* cubic TiAuZn2 [F-43m]: vdW-DF V/N 16 Å^3/atom
* rock-salt SrO [Fm-3m], -1.6% [111] uniaxial strain: DFT-PBEsol total energy per atom referenced to zero strain 1.920 meV/atom, σ_uniaxial (tensile > 0) -2.130 GPa
* rhombohedral K4CdN2 [R-3m]: PET-OMAD-S (machine-learned potential) polycrystalline shear modulus in the Voigt-Reuss-Hill approximation 10.24 GPa, polycrystalline Young's modulus (Hill) 26.84 GPa, stiffness matrix element C11 35.84 GPa, stiffness matrix element C12 15.96 GPa, stiffness matrix element C13 11.96 GPa, stiffness matrix element C33 66.84 GPa
* Mn2F3I [Cm]: rVV10 (remark: not the ground state) largest atomic spin magnetic moment 4.135 μ_B
* tetragonal Mn3FeAl4 [P4/mmm]: hybrid DFT (HSE06) (remark: doubtful: it relaxed to a cell whose proportions differ from the given one's by over 8%) D(E) averaged from about 0.2 eV below to about 0.2 eV above EF 0.309 states/eV per atom, spin polarisation in the vicinity of the Fermi level -40.78 %, largest atomic spin magnetic moment 4.136 μ_B
* tetragonal PbCd3S4 [I-42m]: DFT (r2SCAN) formation energy per atom -0.7 eV atom⁻¹
* orthorhombic MgZn2SSe2 [Cmc2_1]: hybrid DFT (HSE06) calculated band gap Eg 3.1 eV
* orthorhombic ScGaAlN3 [Imm2], at a pressure of 5 GPa: DFT-PBEsol lattice constant a 2.980 Å, unit-cell parameter b 4.301 Å, c-axis lattice parameter 8.887 Å, density ρ 5.356 g/cc, mean nearest-neighbor separation 2.055 Å, shortest N nearest-neighbour distance 2.020 Å
* zinc-blende InSb, +3.6% [110] uniaxial strain: DFT (r2SCAN) (remark: without LO-TO splitting) top zone-centre optical mode 173 cm^-1; vs experiment: unstrained InSb (F-43m): highest zone-centre phonon = 179.5 cm⁻¹ (300 K, THz-TDS and far-FTIR reflectivity)
* rhombohedral SrSnO3 [R-3c]: TPSS V/N 14 Å^3/atom; vs experiment: SrSnO3 (Pnma): volume = 13.07 Å³/atom (diffraction)
* monoclinic K3Na3H4F2 [Cm]: DFT-PBEsol bulk modulus B 20 GPa
* quaternary Heusler MnCoNiSn [F-43m]: hybrid DFT (HSE06) V/N 14 Å^3/atom